ZrMoP<sub>2</sub> in Imm2, no. 44
functional: GGA-PBEsol
longest distance from P to its first shell of neighbours: 2.616 Å

simple cubic Bi in Pm-3m, no. 221, under 1 GPa pressure
functional: GGA-PBE
lattice constant a: 3.252 Å
density: 10.09 g/cm³
mean distance to the nearest neighbour: 3.252 Å
shortest distance from Bi to its first shell of neighbours: 3.252 Å
longest distance from Bi to its first shell of neighbours: 3.252 Å
change in volume: -2.009 %
experiment: Bi (phase not stated) at ambient pressure: density = 9.8 g/cm³ (solid phase)

CdHgSeTe in P3m1
functional: GGA-PBEsol
lattice constant a: 4.460 Å
lattice constant c: 7.290 Å
density: 6.871 g/cm³
mean distance to the nearest neighbour: 2.683 Å

NiWO<sub>4</sub> in P2/c, no. 13, ↑↓↑↓ spin stacking of (001) planes
functional: GGA-PBEsol
largest spin moment on one atom: 1.454 μB
energy relative to the ferromagnetic start: -17.92 meV per Ni atom
experiment: NiWO4 (P2/c): ordered moment = 2.25 μB (for Ni, by neutron diffraction, on a single crystal)

VNbC<sub>2</sub> in Fd-3m, no. 227
functional: GGA-PBE
density: 6.857 g/cm³
mean distance to the nearest neighbour: 2.145 Å
lattice constant a: 8.664 Å

In<sub>2</sub>O<sub>3</sub> in P-3m1, no. 164
functional: GGA-PBE
elastic constant C33: 82.52 GPa
elastic constant C44: 51.71 GPa

ordered RuGe<sub>0.25</sub>Si<sub>0.75</sub> in R3, no. 146
functional: HSE
computed smallest direct gap: 0.730 eV

c-BP, under uniaxial strain of -3% in the [110] direction
functional: GGA-PBE
lowest optical phonon at the zone centre (negative if imaginary): 802.7 cm⁻¹

Ag2ZnSiSe4 in C2, C2 order
functional: MACE-MPA-0+D3(BJ) (machine-learned potential)
energy of formation: -0.26 eV per atom

ZrV5CN5 in P3m1
functional: GGA-PBEsol
volume: 9.0 Å³ per atom

WTiSSe<sub>3</sub> in P3m1, no. 156
functional: GFN1-xTB (tight binding)
volume: 18.2 Å³ per atom

K<sub>2</sub>Pb<sub>2</sub>PSb in P3m1, no. 156
functional: GGA-PBE
volume: 36.1 Å³ per atom

CrPC in R-3m, no. 166, under 1 GPa pressure
functional: rev-vdW-DF2
volume: 10.7 Å³ per atom

Be4I5Br3 in P1, at 1.5 GPa
functional: DFT-LDA
mean electron mass: 0.42 electron masses

PbZrO<sub>3</sub> in Amm2, no. 38, -3% (100) biaxial strain
functional: GGA-PBE
energy relative to the unstrained cell: 22.86 meV/atom
mean in-plane stress, positive in tension: -8.839 GPa

Fe<sub>2</sub>Co<sub>2</sub>PdNi<sub>3</sub> in Pmm2, no. 25, shear strain of +3% between the [100] and [010] directions
functional: GGA-PBE
net moment: 1.39 μB per atom